Computed values

LaHg₃Si (Fmm2, no. 42) by DFT-r2SCAN → V/N 24 Å3/atom
Cs2CaH2F2 (I4/mmm) by DFT-PBEsol → V/N 22 Å3/atom
TeS₂ (C2, no. 5), +3.6% biaxial strain in the (100) plane by PET-OMAD-S+D3(BJ) (machine-learned potential) (remark: doubtful: it relaxed to a cell whose proportions differ from the given one's by over 8%) → V/N 22 Å3/atom
Pt4Si3Ge (Pm), -1% uniaxial strain along [001] by r2SCAN+rVV10 → V/N 15 Å3/atom
ordered BeSe₀.₇₅S₀.₂₅ (Amm2, no. 38) by GFN1-xTB (tight binding) → V/N 17 Å3/atom
fluorite-type AuAl₂ by DFT (LDA) → V/N 18 Å3/atom [experimental value: volume = 18.00 Å³/atom (diffraction)]
SnPb₂O₄ (P1, no. 1) by rVV10 → V/N 18 Å3/atom
Ir₄NiAu (P4/mmm, no. 123) by DFT (LDA) → V/N 14 Å3/atom
NaLiIn2Te4 (I-4) by DFT-HSE06 → V/N 36 Å3/atom
MgGa2GeN4 (Pmm2) by HISS → V/N 11 Å3/atom
Al₂B₃N₅ (I4̄m2, no. 119), at 8 GPa by r2SCAN+D4 → V/N 7 Å3/atom
Na₃CrMo₂O₆ (C2/m, no. 12) by DFT-HSE06 (remark: not the ground state) → V/N 10 Å3/atom
Hg₄Mg₃Se₂Te₅ (R3m, no. 160) by DFT-PBEsol → V/N 32 Å3/atom
ordered In₀.₅Al₀.₅P (I4̄2d, no. 122) by MS-PBEl → V/N 23 Å3/atom
ordered Li₃Sb₀.₅As₀.₅ (P4/mmm, no. 123), 1 + 1 superlattice by rMS-RPBEl → V/N 16 Å3/atom
ordered Ga₀.₅Al₀.₅P (Pmc2₁, no. 26) by PET-MAD-S 1.6+D3(BJ) (machine-learned potential) → V/N 20 Å3/atom
Na2CuSbS4 (I-42m) by PET-OMAD-S (machine-learned potential) → V/N 24 Å3/atom
Cs3AuBr2 (Immm) by DFT-PBEsol → V/N 46 Å3/atom
CuSiO3 (Pmma), -0.5% biaxial strain in the (001) plane by rVV10 (remark: not the ground state) → V/N 12 Å3/atom [experimental value: unstrained CuSiO3 (R-3): volume = 15.50 Å³/atom (diffraction)]
CdO (R3m, no. 160) by r2SCAN+rVV10 → V/N 16 Å3/atom [experimental value: CdO (Fm-3m): volume = 12.95 Å³/atom (diffraction)]
Pd₂Ga₂Ge (P3̄m1, no. 164) by r2SCAN+D3(BJ)-ATM → V/N 16 Å3/atom
S (C222₁, no. 20) by MACE-MPA-0+D3(BJ) (machine-learned potential) (remark: doubtful: it relaxed to a cell whose proportions differ from the given one's by over 8%) → V/N 26 Å3/atom [experimental value: S (Fddd): volume = 25.78 Å³/atom (diffraction)]
ordered Sr₀.₅Ca₀.₅O (P4̄m2, no. 115) by rigid-ion Morse (force field) → V/N 21 Å3/atom
Ti₂CuAl₃ (Cmmm, no. 65) by HISS → V/N 15 Å3/atom
Ti₄O₅ (I4/m, no. 87) by TM → V/N 10 Å3/atom
IrPt₇ (Fm3̄m, no. 225) by DFT-r2SCAN → V/N 15 Å3/atom
K₂CdSnS₄ (I4̄, no. 82), at 2 GPa by optB88-vdW → V/N 27 Å3/atom
Au2PbSb2 (C2/m) by PET-OMAD-S (machine-learned potential) → V/N 25 Å3/atom
Li4SrSb2 (R-3m) by PET-OMat-S (machine-learned potential) → V/N 23 Å3/atom
SrAgCuSi₂ (I4̄m2, no. 119) by rMS-RPBEl → V/N 19 Å3/atom
Li2SnSSe2 (Imm2) by DFT-PBEsol → V/N 24 Å3/atom
Zn2Hg2SeTe3 (P3m1), -2.4% biaxial strain in the (10-10) plane by DFT-r2SCAN → V/N 30 Å3/atom